First-principles data

hexagonal In4AuPdLa12 (P-62m) | r²SCAN+rVV10 | mean density of states in a window of roughly ±0.4 eV centred on EF 1.128 states/eV per atom
monoclinic Zn3Cd3S2Se4 (Pm), +1.6% equibiaxial strain in (001) | PET-MAD-S 1.6 (machine-learned potential) | strain energy Es 3.874 meV/atom | average of the two in-plane principal stresses (tension taken as positive) 1.565 GPa
monoclinic Ta2YLaO8 (P2), [010]–[001] shear strain: +2.4% | HSE | theoretical band-gap energy 5.61 eV
monoclinic Sn2MoNbS8 (C2/m) | MACE-MPA-0 (machine-learned potential) | ΔEf -0.55 eV/atom
tetragonal SnCoAu2 (P4/mmm) | AM05+SOC | mean density of states in a window of roughly ±0.2 eV centred on EF 1.278 states/eV per atom | maximum local spin moment 1.553 Bohr magnetons | largest magnitude of the atomic orbital moment μL 0.210 Bohr magnetons
cubic Sr6N2BiAs (Fm-3m) | GGA-PBEsol | ΔEf -0.94 eV/atom
trigonal IrBaSiO6 (P312), [0001]–[11-20] shear strain: +4.5% | HSE (remark: doubtful) | theoretical band-gap energy 0.94 eV
Sr2La2NiW2O12 (R-3m) | PET-OMat-S (machine-learned potential) (remark: without LO-TO splitting) | ω_max(Γ) 824 cm⁻¹
trigonal Ti2WS2Te4 (P3m1), using the WMo2S2Te4 cell parameters | r²SCAN | mean density of states in a window of roughly ±0.2 eV centred on EF 0.642 states/eV per atom
tetragonal Ni2PdLu3 (P4/mmm), -2% equibiaxial strain in (100) | r²SCAN | mean density of states in a window of roughly ±0.2 eV centred on EF 0.562 states/eV per atom | strain energy Es 7.942 meV/atom | average of the two in-plane principal stresses (tension taken as positive) -3.635 GPa
trigonal CrNb3Zr2N6 (P3m1), without spin polarization | r²SCAN | mean density of states in a window of roughly ±0.4 eV centred on EF 0.450 states/eV per atom
orthorhombic Ga2In2LuN5 (Immm) | r²SCAN | orientationally averaged effective hole mass (harmonic average) 0.517 m_e
trigonal Ti3Si5C8 (P3m1), -2% equibiaxial strain in (11-20) | HSE | lattice strain perpendicular to the (11-20) planes 1.268 %
orthorhombic Zn3BeTeS3 (Imm2), Cm-type order, 42% pairs of dissimilar atoms | PET-MAD-S 1.6 (machine-learned potential) | bulk modulus K 69 GPa
monoclinic NiAgPt2Si4 (Pm), -1.5% equibiaxial strain in (001) | GGA-PBEsol | average volume per atom 14.3 A^3/atom
Nb3WFe2 (P4/mmm), spins alternating (110) planes | SCAN (remark: doubtful: it includes the strain energy of another functional's geometry) | energy relative to the ferromagnetically initialized state 75.53 meV per Fe atom
tetragonal Ga6Sr (P4/mmm) | MS2 | mean density of states in a window of roughly ±0.2 eV centred on EF 0.326 states/eV per atom
orthorhombic Co2WHf3Ge3 (Amm2), using the Ti3WCo2Ge3 cell parameters | r²SCAN | mean density of states in a window of roughly ±0.2 eV centred on EF 0.469 states/eV per atom
orthorhombic dimanganese nitride (Pnnm), +2% equibiaxial strain in (001) | optB86b-vdW+SOC | net spin moment 1.44 μ_B/atom
triclinic SnTiMg4O8 (P-1), -1.5% equibiaxial strain in (001) | HSE | theoretical band-gap energy 4.35 eV
NpNi2Ge2 (P4/mmm), +1% uniaxial strain along [001] | r²SCAN | mean density of states in a window of roughly ±0.4 eV centred on EF 1.101 states/eV per atom | near-EF spin polarization -3.24 % | maximum local spin moment 3.603 Bohr magnetons | strain energy Es 0.639 meV/atom | uniaxial stress σ (positive in tension) 0.959 GPa
WTiCo8Al2 (P3m1) | PBEsol+SOC | net spin moment 0.26 μ_B/atom
NaFeH3 (P63/mmc), spins parallel | DFT-LDA | net spin moment 0.29 μ_B/atom
orthorhombic carbon dioxide (Cmce), 0.5 GPa | rVV10 | average volume per atom 13.4 A^3/atom [experiment: CO2 (Pa-3) at ambient pressure: volume 14.82 Å³/atom (150 K, diffraction)]